Simulation summary

When the (112) surface of ScZr2Ru4Bi (space group I4/mmm) is calculated with r²SCAN+rVV10, the surface energy per unit area is 2.36 J/m^2. When Mg2RhV3O8 (space group R-3m) is calculated with r2SCAN, the average volume per atom is 10.7 Å³ per atom. We ran r²SCAN+rVV10 on K8FeSb7S16 (space group C2) (remark: the magnetic order is undecided) and found that its maximum local moment m_max is 3.62 μ_B, its saturation magnetic polarisation J_s is 0.06 T and its energy change from FM to the most stable non-FM ordering is 0.0 meV per magnetic atom. When PbCu16Be7Ge7SiTe32 (space group P1) is calculated with HSEsol, the average volume per atom is 25.3 Å³ per atom. We ran HSE06 on Si2C (space group P42/ncm) and found that its calculated smallest direct band-gap energy E_g,dir is 2.31 eV. When Li2Hg3Cd6SnTe4Se8 (space group P-4) is calculated with r²SCAN+rVV10, the formation energy is -0.59 eV atom⁻¹. We ran r²SCAN+rVV10 on a (110)-oriented PtTiS4 surface (space group P4122) and found that its surface energy per unit area is 0.73 J/m^2. We ran r2SCAN on TiMo2Al (space group Fm-3m) and found that its ρ_calc is 7.19 g/cc, its energy relative to the most stable decomposition products is 336 meV/atom, its atomization energy per atom is 4.86 eV atom⁻¹ and its total density of states (TDOS) at E_F is 1.43 per eV per atom. When CuSc3O6 (space group Ibca) is calculated with r2SCAN, the calculated bandgap is 1.03 eV. When Hg2InGa2AlS8 (space group C2) is calculated with HSE06+D3, the calculated smallest direct band-gap energy E_g,dir is 2.74 eV, the calculated SOC-corrected band gap is 2.72 eV, the ρ_calc is 4.92 g/cc and the energy relative to the most stable decomposition products is 32 meV/atom. We ran r2SCAN on Sr2NiO4 (space group Pbam) and found that its bulk modulus is 105 GPa. We ran HSE06 on RbPaAs2 (space group R-3m) and found that its calculated bandgap is 1.93 eV. When HgZn2Be2S5 (space group C2) is calculated with HSE06, the calculated bandgap is 3.36 eV. When NdBCTe (space group Cmce) is calculated with r²SCAN+rVV10 (remark: 4f moments left out), the magnetic moment per atom is 0.00 μB/atom. We ran r²SCAN+rVV10 on RbSr6N12 (space group I4/mmm) and found that its magnetic moment per atom is 0.00 μB/atom. We ran r2SCAN on Sr4GeSi3O8(OH)8 (space group P1) and found that its formation energy is -2.33 eV atom⁻¹. We ran r2SCAN on K4CuCl5 (space group C2/m) and found that its formation energy is -1.89 eV atom⁻¹. Measurements on WSi2 (I4/mmm) find a work function of 4.62 eV. We ran r2SCAN on a (011)-oriented WSi2 surface (space group Cccm) and found that its WF is 5.00 eV. We ran r2SCAN on La5Si4 (space group Pnma) (remark: the magnetic order is undecided) and found that its magnetic moment per atom is 0.10 μB/atom. We ran r2SCAN on a neutral Al vacancy (V_Al) in K15Al17Se32 (space group P1) (in the aluminum-rich limit) and found that its formation energy is -0.84 eV. In the lab, LuBO3 (R-3c) shows a volume of 11.31 Å³/atom (diffraction). When vaterite LuBO3 (space group C2/c) is calculated with HSE06, the average volume per atom is 10.5 Å³ per atom. We ran r2SCAN on the (11-22) surface of Ga23Si2As12P11 (space group P3m1) and found that its surface energy per unit area is 0.95 J/m^2. We ran r²SCAN+rVV10 on Li2Mo2O7 (space group P-1) and found that its formation energy is -2.22 eV atom⁻¹. When Mg8NbSb3N12 (space group P2) is calculated with r2SCAN, the magnetic moment per atom is 0.00 μB/atom. We ran r²SCAN+rVV10 on Sc2CI2 (space group P-3c1) and found that its interlayer sliding barrier is 0.20 meV/Å^2 and its sliding barrier ΔE_slide (larger value if there are two inequivalent gaps) is 0.20 meV/Å^2. When Zr9Be8PbSi8Bi (space group P3m1) is calculated with r2SCAN, the magnetic moment per atom is 0.00 μB/atom. When W2Sb4O13 (space group P1) is calculated with r²SCANh, the magnetic moment per atom is 0.00 μB/atom. We ran r2SCAN on TaVN2 (space group P-6m2) and found that its formation energy is -1.29 eV atom⁻¹. When the (001) surface of YB3O6 (space group P-1) is calculated with r²SCAN+rVV10, the ionization potential is 8.12 eV. We ran r²SCAN+rVV10 on Cs6Tl2YTe4F23 (space group P-1) and found that its shear modulus is 6 GPa and its Young's modulus is 17 GPa. When NaLa2Lu3 (space group P-3m1) is calculated with r2SCAN, the maximum local moment m_max is 0.09 μ_B, the saturation magnetic polarisation J_s is 0.00 T and the absolute spin polarisation at the Fermi level is 0.00 %. We ran r2SCAN on Na8Al6HSi6O26Br (space group P1) and found that its magnetic moment per atom is 0.00 μB/atom.